## Pt2TiHfCa in No. 119
PET-OMAD-S (machine-learned potential) results
Hill shear modulus: 27.90 GPa
Hill-averaged Young's modulus: 77.52 GPa
elastic stiffness coefficient c11: 153.2 GPa
elastic stiffness coefficient c12: 94.50 GPa
elastic stiffness coefficient c13: 101.7 GPa
elastic stiffness coefficient c33: 147.2 GPa

## Pt2ZnMgO6 in No. 146
optB86b-vdW results
formation energy: -1.30 eV atom⁻¹

## Zn4ScCa in No. 47, -2% equibiaxial strain in (001)
r2SCAN results
wavenumber of the lowest-lying optical phonon at the Brillouin zone centre (negative if imaginary): 97.99 cm-1

## MgZn5S2Se4 in Cm, -1.5% uniaxial strain along [001], other dimensions held
HSE03 results
calculated band gap: 2.62 eV

## Ca4B2O6BrCl in No. 156
r2SCAN results
hole effective mass (harmonic mean over directions): 1.361 m0

## CdTe
PBEsol results
volume: 34.2 Å^3/atom
experimental value: volume = 34.01 Å³/atom (diffraction)

## Hf2SnS4TeSe in Cm, +3.38% shear strain between [100] and [010]
rVV10 results
calculated band gap: 0.00 eV

## LuOH in No. 166
PBEsol results
Debye temperature from elastic wave velocities: 384.2 K

## SnSc2CaO6 in No. 146
HSE06 results
calculated band gap: 5.29 eV

## Sn2Si5Ge in No. 6
HSE06 results
Vickers hardness (empirical model): 7.838 GPa
polycrystalline longitudinal elastic wave velocity v_l: 6.067 km s⁻¹
transverse acoustic velocity v_T in polycrystalline form: 3.637 km s⁻¹
Debye temperature from elastic wave velocities: 416.3 K

## Sn2ZrS3Se3 in No. 156, +1.5% uniaxial strain parallel to [11-20]
r²SCAN+D3(BJ) results
lattice parameter a: 3.742 Å
unit-cell parameter c: 18.11 Å
density ρ: 4.960 g/cm^3
mean nearest-neighbor separation: 2.611 Å
shortest bond length from Sn to its first coordination sphere: 2.584 Å
longest Sn–X distance (X = first-shell neighbor): 2.697 Å

## LiSrZnF6 in P312, +1.5% biaxial strain in the (0001) plane, other dimensions held
PBEsol results
DOS near E_F (about ±0.2 eV): 1.069 states/eV per atom
strain energy per atom: 2.327 meV/atom
half-trace of the in-plane stress tensor (compression negative): 1.741 GPa

## Ga2CuAgO4 in No. 187, P = 1.5 GPa
HSE06 results
change in cell volume: -0.932 %

## PtTiTe4 in No. 164
HSE06+D3(BJ) results
formation energy: -0.64 eV atom⁻¹

## rock-salt InN, +3% axial strain along [110] at fixed cross-section
MS-B86bl results
DOS near E_F (about ±0.2 eV): 0.092 states/eV per atom
strain energy per atom: 9.331 meV/atom
uniaxial stress σ (positive in tension): 8.116 GPa

## Al3NiIr2Ti3 in No. 189, +1.5% equibiaxial strain in (0001)
HSE06 results
DOS near E_F (about ±0.2 eV): 0.123 states/eV per atom
strain energy per atom: 7.871 meV/atom
half-trace of the in-plane stress tensor (compression negative): 5.538 GPa